Computed values

r2SCAN gives NbBeAs (space group P4/nmm) a mean atomic volume of 15.7 Å³ per atom.
r2SCAN gives Rh3In2Se2 (space group R-3m) a mean atomic volume of 18.8 Å³ per atom.
r²SCAN+rVV10 gives Lu2ZnSe4 (space group Fd-3m) a mean atomic volume of 25.3 Å³ per atom.
r²SCAN+rVV10 predicts that P2Se2S (space group C2) has a mean atomic volume of 25.3 Å³ per atom.
r2SCAN gives LaMg2NiIn2 (space group Cmcm) a mean atomic volume of 23.0 Å³ per atom.
r²SCAN+rVV10 predicts that TlSe3Cl (space group P2/c) has a mean atomic volume of 28.8 Å³ per atom.
r²SCAN+rVV10 predicts that Rb2TeBr4 (space group P4/mmm) has a mean atomic volume of 38.2 Å³ per atom.
PBEsol gives La2YGa2 (space group P4/mbm) a mean atomic volume of 27.4 Å³ per atom.
r2SCAN predicts that Li12Zn3Al3Sn2 (space group R3m) has a mean atomic volume of 15.9 Å³ per atom.
r²SCAN+rVV10 gives Mg(ClO2)2 (space group Ccce) a mean atomic volume of 12.6 Å³ per atom.
r2SCAN gives ReGa3 (space group P4_2/mnm) a mean atomic volume of 18.4 Å³ per atom.
r²SCAN+rVV10 gives ScInPb2 (space group P4/mmm) a mean atomic volume of 25.3 Å³ per atom.
r²SCAN+rVV10 predicts that TlInI2 (space group Amm2) has a mean atomic volume of 37.5 Å³ per atom.
r2SCAN predicts that W2ReOs4BeB2 (space group P4/mbm) has a mean atomic volume of 12.1 Å³ per atom.
r²SCAN+D4 gives Y2Bi2Te3 (space group R-3m) a mean atomic volume of 35.5 Å³ per atom.
In experiments on KNbS2 (P63/mmc), the volume is 19.65 Å³/atom (diffraction). HSE06 gives KNbS2 (space group P63/mmc) a mean atomic volume of 19.9 Å³ per atom.
In the lab, UV2O8 (Pnma) shows a volume of 15.90 Å³/atom (diffraction). r2SCAN predicts that UV2O8 (space group Pmmn) has a mean atomic volume of 12.9 Å³ per atom.
HSE06+D3 predicts that MoSeS (space group P63mc) has a mean atomic volume of 17.7 Å³ per atom.
In the lab, TiO(SO4) (Pnma) shows a volume of 12.95 Å³/atom (298 K, diffraction). r²SCAN+rVV10 gives TiO(SO4) (space group Pnma) a mean atomic volume of 11.8 Å³ per atom.
vdW-DF-cx gives LiBe2H3I2 (space group P321) a mean atomic volume of 17.3 Å³ per atom.
r²SCAN+rVV10 gives Cs2NiBi2 (space group Cmcm) a mean atomic volume of 38.0 Å³ per atom.
r2SCAN gives RbBiF4 (space group Cmc2_1) a mean atomic volume of 21.4 Å³ per atom.
r²SCAN+rVV10 predicts that Sn2SeBr2 (space group P2_1/m) has a mean atomic volume of 30.9 Å³ per atom.
In experiments on Cs2MoO4 (Pnma), the volume is 23.15 Å³/atom (diffraction). r²SCAN+rVV10 gives α-Cs2MoO4 a mean atomic volume of 22.3 Å³ per atom.